ordered KGa0.5Al0.5O2 (space group P2/m, #10) by r2SCAN+rVV10 -> volume 11.5 Å³ per atom
ordered AuBr0.5I0.5 (space group P-421m, #113), at p = 1 GPa by HSE06+D3(BJ) -> volume 27.7 Å³ per atom
BiLaNi (space group P63/mmc, #194) by HSE06 -> calculated band gap 0.00 eV
Eu2Cu2SiGe (space group P-6m2) by r2SCAN -> lowest optical phonon at the zone centre (negative if imaginary) 74.33 cm⁻¹
AgAuRhSc (space group Pmmm, #47) by r2SCAN -> resistivity at 300 K 8.9 μΩ cm
ordered Mg0.25Cd0.5Hg0.25Se (space group I-42m, #121) by GLLB-SC -> mean electron effective mass 0.12 electron masses
BaCa3O4 (space group P4/mmm) by r2SCAN -> formation energy -2.97 eV per atom
ordered Si0.5Ge0.25Sn0.25 (space group Cm, #8) by r2SCAN -> electron-phonon coupling constant λ 0.696, electrons' mean free path at 300 K 7.774 nm
AlAsGa2Sb2 (space group I-4m2, #119) by PBEsol -> lattice constant a 5.332 Å, lattice constant c 9.002 Å, density 6.293 g/cm³, mean distance to the nearest neighbour 2.744 Å, shortest distance from Ga to its first shell of neighbours 2.733 Å, longest distance from Ga to its first shell of neighbours 2.854 Å
NbTiZn2 (space group P4/mmm, #123), uniaxial [100] strain of +2% by rev-vdW-DF2 -> volume 15.7 Å³ per atom
Br3ClK2Pd (space group Amm2, #38) by PBEsol (remark: without LO-TO splitting) -> highest zone-center phonon frequency 308 cm⁻¹
AsF4O4P3 (space group P1, #1) by r2SCAN+D3(BJ)-ATM -> volume 16.0 Å³ per atom
rock-salt MgSe (space group Fm-3m), +1.8% shear strain between [110] and [001] by GW (G0W0@PBE) -> calculated band gap 2.86 eV [observed: unstrained MgSe (zincblende, F-43m): band gap 4.0 eV]
D022 NbNi3 by SevenNet-0 (machine-learned potential) -> volume 12.5 Å³ per atom [observed: volume 12.14 Å³/atom (diffraction)]
CoMn7 (space group Fm-3m, #225), same cell size and shape as CoNi7 by HSE12 -> density of states within about 0.2 eV of the Fermi level 0.186 states/eV per atom, spin polarisation near the Fermi level 12.62 %, largest spin moment on one atom 3.772 μB
GaMoRh6 (space group P4/mmm, #123) by N12 -> density of states within about 0.2 eV of the Fermi level 0.683 states/eV per atom
AlCs2H5 (space group P4/mmm, #123) by PBEsol -> mean electron effective mass 0.51 electron masses
InGa5As6 (space group P3m1) by PBEsol -> lowest optical phonon at the zone centre (negative if imaginary) 33.22 cm⁻¹, mean lattice thermal conductivity at 300 K 16.10 W/(m K), lattice thermal conductivity across the c axis at 300 K 18.44 W/(m K), mean lattice thermal conductivity at 300 K with a single isotope of each element 16.27 W/(m K)
IrN2 (space group P21/c), -1.2% uniaxial strain along [010] by HSE06 -> calculated band gap 1.14 eV
Cs2Li2ThO4 (space group C2/m) by MACE-MPA-0 (machine-learned potential) (remark: without LO-TO splitting) -> highest zone-center phonon frequency 542 cm⁻¹
CuZnZr2 (space group P4/mmm, #123), same cell size and shape as Zr2AuZn by r2SCAN (remark: without LO-TO splitting) -> highest zone-center phonon frequency 152 cm⁻¹
AlGa2P2Sb (space group Cm, #8) by r2SCAN -> lowest optical phonon at the zone centre (negative if imaginary) 79.08 cm⁻¹
GaSiTa4 (space group I422, #97), same cell size and shape as Zr4GaSi by HSE06 -> density of states within about 0.2 eV of the Fermi level 0.482 states/eV per atom
Ti4GaC2P (space group P-6m2) by r2SCAN -> resistivity at 300 K 25.6 μΩ cm
BaZrP2O8 (space group P-3m1) by HSE06 -> volume 15.3 Å³ per atom
Ca2CuHgP2 (space group P-6m2, #187) by PET-MAD-S 1.6 (machine-learned potential) -> shear modulus (Hill average) 24.90 GPa, Young's modulus (Hill average) 65.95 GPa, elastic constant C11 109.4 GPa, elastic constant C12 68.03 GPa, elastic constant C13 40.79 GPa, elastic constant C33 71.50 GPa
As4HgIn4S (space group R3m, #160) by HSE06 -> calculated band gap 0.33 eV
Sn3O4 (space group P21/c) by HSE06 -> calculated band gap 2.49 eV [observed: Sn3O4 (P21/c): band gap 2.61 eV (nanostructure, diffuse reflectance)]
ordered In0.6Ga0.2Al0.2N (space group R3m, #160), -3% biaxial strain parallel to (10-10) by r2SCAN (remark: without LO-TO splitting) -> highest zone-center phonon frequency 820 cm⁻¹
ordered ZnAl1.5Ga0.5O4 (space group R-3m, #166) by LDA -> calculated band gap 3.62 eV
IrNbZr2 (space group Ama2, #40) by r2SCAN -> calculated band gap 0.00 eV
BNiRh2Sc (space group P4/mmm, #123), +3% biaxial strain parallel to (110) by r2SCAN -> density of states within about 0.2 eV of the Fermi level 0.062 states/eV per atom, energy relative to the unstrained cell 24.06 meV/atom, mean in-plane stress, positive in tension 9.568 GPa